DFT results

LiWRu2 (Fm-3m) was studied in MACE-MPA-0 (machine-learned potential), where its enthalpy of formation equals -0.06 eV per atom. Within PET-MAD-S 1.6 (machine-learned potential), ordered In0.75Ga0.25P (Cmmm) (remark: without LO-TO splitting) is found to have a highest Γ-point phonon frequency of 304 cm-1. Within DFT-PBE, Ga2AlP2As (P3m1) (remark: without LO-TO splitting) is found to have a highest Γ-point phonon frequency of 411 cm-1. TaNbO5 (Pmn21) was studied in DFT-PBE, where its volume equals 14.2 Å³/atom. Within DFT (r2SCAN), ordered W0.8Mo0.2N (Cm) is found to have a volume of 10.2 Å³/atom. Within GW (G₀W₀@PBE), LiZnP (F-43m) is found to have a computed lowest direct bandgap of 2.192 eV. Within DFT-PBEsol, cubic SrTiO3 (P = 4 GPa) (remark: without LO-TO splitting) is found to have a highest Γ-point phonon frequency of 558 cm-1. Measurements on SrTiO3 (cubic perovskite, Pm-3m) at ambient pressure find a highest zone-centre phonon of 546.1 cm⁻¹ (single crystal, 300 K, FTIR reflectivity). WCr3O8 (Pm) was studied in revPBE (remark: doubtful: it includes the strain energy of another functional's geometry), where its enthalpy of formation equals -1.85 eV per atom. Li3SnC2 (Imm2) was studied in DFT-PBE, where its maximum first-shell bond length around lithium equals 2.295 angstrom. ordered AlAs0.25P0.75 (P-43m) (biaxially strained by -0.75% in the (111) plane) was studied in GFN1-xTB (tight binding), where its E_strain equals 1.139 meV per atom and its average in-plane stress (tensile positive) equals -1.156 GPa. fluorite IrO2 (Fm-3m) was studied in DFT-PBEsol (remark: doubtful), where its avg. NN distance rNN equals 2.124 angstrom, its cell parameter a equals 4.904 angstrom and its mean Ir-site bond distance (CN = 8) equals 2.124 angstrom. Within DFT-PBEsol, SrZrZn4Sb4 (P2/m) (biaxially strained by -1.5% in the (001) plane) is found to have a DOS within ~0.2 eV of EF of 0.422 states/eV per atom.